Calculated properties

compound  symmetry  system  measured  method  remark  result
IrSb3  No. 204  -  volume 24.73 Å³/atom (diffraction)  MS2  -  volume 25.0 Å³ per atom
C14 TiCr2  -  -  a = 4.932 Å (hexagonal)  B3LYP  -  unit cell dimension a 4.908 Å; cell parameter along the c axis 7.805 Å
BaAl4Se7  No. 7  -  -  revTPSS  -  unit cell dimension a 7.682 Å; b lattice parameter 6.547 Å; cell parameter along the c axis 14.773 Å; ∠(a, c) 121.16 °
monoclinic ZrO2  -  -  a = 5.148, b = 5.203, c = 5.316 Å (on the paper's own axes)  revPBE  -  unit cell dimension a 5.219 Å; b lattice parameter 5.261 Å; cell parameter along the c axis 5.417 Å; ∠(a, c) 99.72 °
SrGa2O4  No. 14  -  -  DFT-HSE06  -  high-frequency relative permittivity 3.02
rock-salt EuO  -  -  bulk modulus 92 GPa  DFT-PBE  -  bulk modulus B 96 GPa
delta-YH2  -  -  formation enthalpy -226 kJ/mol, or -0.781 eV/atom (from hydrogen-saturated metal and H2 gas, van't Hoff plot)  rVV10  -  ΔEf -0.75 eV atom⁻¹
wurtzite BeO  P63mc  -  a = 2.698, c = 4.377 Å (alpha, 298 K)  AM05  -  unit cell dimension a 2.699 Å; cell parameter along the c axis 4.381 Å
B1 CdO  -  -  a = 4.695 Å (298 K)  PBE+D3  -  unit cell dimension a 4.727 Å
LaRu4P12  No. 204  -  a = 8.06 Å (filled skutterudite, high-pressure synthesis)  DFT-PBE  -  unit cell dimension a 8.109 Å
ZrB12  No. 225  -  bulk modulus 234 GPa (from elastic constants measured at low temperature)  PBE0  -  bulk modulus B 247 GPa
triclinic CuWO4  P-1  -  -  vdW-DF2  -  aggregate shear modulus 44.3 GPa; isotropic Young's modulus 113 GPa; polycrystalline Poisson's ratio ν 0.280; C11 144 GPa; C12 80.7 GPa; C13 78.5 GPa
rock-salt LaP  -  cell and ions relaxed in r2SCAN+rVV10  -  HSE06 with spin-orbit coupling  -  calculated min. direct gap 0.38 eV
CdCl2  No. 166  -  -  r2SCAN+rVV10  without LO-TO splitting  top zone-centre optical mode 233 cm⁻¹
hexagonal Na3Sb  P63/mmc  -  a = 5.355, c = 9.496 Å (Na3As type)  HSEsol  -  unit cell dimension a 5.299 Å; cell parameter along the c axis 9.414 Å
cubic SiP2O7  No. 205  -  -  DFT-r2SCAN  the highest of several  longitudinal-optical (LO) phonon frequency at the Brillouin zone center 1346 cm⁻¹
tetragonal WSi2  No. 139  -  C33 552.3 GPa, C44 211.6 GPa, C66 217.5 GPa  BEEF-vdW  -  C33 541 GPa; C44 204 GPa; C66 206 GPa
EuIrGe3  I4mm  -  -  AM05  -  ΔEf -0.64 eV atom⁻¹
ErBiW2O9  No. 62  -  volume 13.79 Å³/atom (293 K, diffraction)  DFT-r2SCAN  -  volume 13.6 Å³ per atom
NaAsSe2  No. 61  cell and ions relaxed in r2SCAN+rVV10  NaAsSe2 (Pc): band gap 1.75 eV (powder, optical absorption edge)  r2SCAN0  -  calculated min. direct gap 2.42 eV
rhombohedral perovskite CsGeCl3  -  -  -  DFT-r2SCAN  -  calculated energy band gap 2.47 eV
α-quartz GeO2  -  -  volume 13.53 Å³/atom (diffraction)  DFT-PBEsol  -  volume 13.6 Å³ per atom
tephroite (Mn2SiO4)  -  -  ordered moment 2.56 μB (tephroite, single crystal, for Mn, 20 K, M1 site, antiferromagnetic component, in applied magnetic field, polarized neutron diffraction)  r2SCAN0  -  spin magnetic moment μS on the manganese atom 4.29 μB
rutile (TiO2)  -  -  shear modulus 111 GPa (rutile), Young's modulus 293 GPa (rutile), Poisson's ratio 0.27 (rutile, ceramic, fully dense), C11 269 GPa, C12 177.96 GPa (rutile, single crystal, 298 K), C13 146 GPa  B3LYP  -  aggregate shear modulus 123 GPa; isotropic Young's modulus 313 GPa; polycrystalline Poisson's ratio ν 0.269; C11 286 GPa; C12 177 GPa; C13 160 GPa
FeSb2O4  P42/mbc  -  volume 15.58 Å³/atom (diffraction)  rVV10  -  volume 15.8 Å³ per atom
wurtzite MgTe  No. 186  -  formation enthalpy -208 kJ/mol, or -1.08 eV/atom (powder, tabulated experimental enthalpy)  LAK  -  ΔEf -0.97 eV atom⁻¹
Cu3N  No. 221  -  volume 13.87 Å³/atom (diffraction)  B3LYP  -  volume 14.5 Å³ per atom
Lu5Si3  No. 193  -  -  revPBE  -  ΔEf -0.68 eV atom⁻¹
layered LiCoO2  -  based on the r²SCAN + U crystal structure  -  G₀W₀@PBE  -  calculated energy band gap 2.11 eV
CaAl4O7  C2/c  -  volume 12.42 Å³/atom (295 K, diffraction)  r2SCAN+D4  -  volume 12.3 Å³ per atom
layered LiVO2  -  -  a = 2.841, c = 14.75 Å (layered)  DFT-HSE06  -  unit cell dimension a 2.915 Å; cell parameter along the c axis 14.520 Å
CrC6O6  Pnma  -  a = 11.474, b = 10.894, c = 6.189 Å (11 K, diffraction, on the paper's own axes)  MS2  -  unit cell dimension a 12.053 Å; b lattice parameter 11.269 Å; cell parameter along the c axis 6.443 Å